r2SCAN meta-GGA run on Sc2GaN3 (P3m1), on the lattice of In2GaN3 finished: elastic constant C33 = 193.4 GPa, elastic constant C44 = 52.67 GPa, Poisson's ratio (Hill) = 0.290, speed of sound (longitudinal, polycrystalline) = 7.214 km/s, S-wave velocity of the polycrystalline material = 3.921 km/s, Debye temperature from elastic constants = 538.1 K
PBE+D3(BJ) run on tetragonal BiOI (P4/nmm) finished: elastic constant C33 = 29.87 GPa, elastic constant C44 = 14.16 GPa, Poisson's ratio (Hill) = 0.244
DFT-LDA run on Li2ClBr (R-3m) finished: elastic constant C33 = 69.04 GPa, elastic constant C44 = 23.61 GPa, Poisson's ratio (Hill) = 0.231, speed of sound (longitudinal, polycrystalline) = 4.664 km/s, S-wave velocity of the polycrystalline material = 2.758 km/s, Debye temperature from elastic constants = 353.7 K
DFT-LDA run on ordered PbTe0.5S0.5 (R-3m, No. 166) finished: elastic constant C33 = 76.24 GPa, elastic constant C44 = 51.10 GPa, Poisson's ratio (Hill) = 0.266, speed of sound (longitudinal, polycrystalline) = 3.430 km/s, S-wave velocity of the polycrystalline material = 1.938 km/s, Debye temperature from elastic constants = 209.3 K
GGA-PBEsol run on BaAg2S2 (P-3m1, No. 164) finished: elastic constant C33 = 105.0 GPa, elastic constant C44 = 9.25 GPa, Poisson's ratio (Hill) = 0.366, speed of sound (longitudinal, polycrystalline) = 3.795 km/s, S-wave velocity of the polycrystalline material = 1.747 km/s, Debye temperature from elastic constants = 206.1 K
rVV10 run on NbWTe4 (P-6m2, No. 187) finished: elastic constant C33 = 47.58 GPa, elastic constant C44 = 14.68 GPa, Poisson's ratio (Hill) = 0.251
r2SCAN meta-GGA run on magnesium silicon nitride (P3m1, No. 156) finished: elastic constant C33 = 336.5 GPa, elastic constant C44 = 65.01 GPa, Poisson's ratio (Hill) = 0.266, speed of sound (longitudinal, polycrystalline) = 9.606 km/s, S-wave velocity of the polycrystalline material = 5.428 km/s, Debye temperature from elastic constants = 812.8 K; vs measured: MgSiN2 (Pna21): Poisson's ratio = 0.246 (powder), longitudinal speed of sound = 10.33 km/s (polycrystal), transverse speed of sound = 5.99 km/s (polycrystal), Debye temperature = 900 K (polycrystal, from elastic constants)
GFN1-xTB (tight binding) run on β-Si3N4 (P63/m), started as P63/m finished: elastic constant C33 = 377.7 GPa, elastic constant C44 = 71.60 GPa; vs measured: C33 = 600 GPa (β, whiskers), C44 = 120 GPa (β, single crystal, single-crystal grains in sintered ceramic)